At the N12 level, CaSc2Pt3 in P4/mmm shows an average volume per atom of 18.5 Å³ per atom.

At the DFT-r2SCAN level, HfTe3Se in Ama2, orthorhombic shows an average volume per atom of 30.5 Å³ per atom.

At the DFT-PBEsol level, Cs2ZrClBr5 in I4mm, tetragonal shows an average volume per atom of 34.4 Å³ per atom.

According to DFT-r2SCAN, TiAlRu in Pmma has an average volume per atom of 15.0 Å³ per atom.

At the SOGGA level, Mg3Cu4Al in I4/mmm, tetragonal shows an average volume per atom of 14.3 Å³ per atom.

At the SevenNet-l3i5 (machine-learned potential) level, CrTaF6 in P4/mmm, tetragonal (P4/mmm ordered phase, 67% dissimilar pairs) shows an average volume per atom of 18.9 Å³ per atom.

According to DFT-r2SCAN, Ru4NiCu3Al8 in Amm2, orthorhombic has an average volume per atom of 13.0 Å³ per atom.

At the AM05 level, ScAgSe2 in P-3m1, trigonal shows an average volume per atom of 21.2 Å³ per atom.

According to MS-B86bl, distorted 1T-niobium ditelluride (+3% equibiaxial strain in (010)) has an average volume per atom of 28.5 Å³ per atom. When unstrained NbTe2 (C2/m) is measured, the volume is 26.20 Å³/atom (diffraction).

At the DFT-HSE06 level, MgAuSb in F-43m, cubic (-2% equibiaxial strain in (001)) shows an average volume per atom of 22.2 Å³ per atom.

According to MACE-MPA-0+D3(BJ) (machine-learned potential), carbon dioxide in Pbcn, orthorhombic (at 4 gigapascals) has an average volume per atom of 13.0 Å³ per atom. Experimentally, CO2 (Pa-3) at ambient pressure has a volume of 14.82 Å³/atom (150 K, diffraction).

At the MACE-MPA-0 (machine-learned potential) level, ordered TaRuSi0.5Ge0.5 in Pm, monoclinic shows an average volume per atom of 15.4 Å³ per atom.

At the PET-MAD-S 1.6 (machine-learned potential) level, La2HfRh4Pb3 in P-4m2 shows an average volume per atom of 22.7 Å³ per atom.

According to DFT (LDA), TiMnPd6 in P4/mmm, tetragonal has an average volume per atom of 14.0 Å³ per atom.

At the DFT-PBEsol level, Pt3Al4 in R-3m, rhombohedral shows an average volume per atom of 15.4 Å³ per atom.

At the DFT-PBEsol level, Hf3B2N in P-3m1, trigonal ([0001] axis strained uniaxially by +1.2%) shows an average volume per atom of 12.9 Å³ per atom.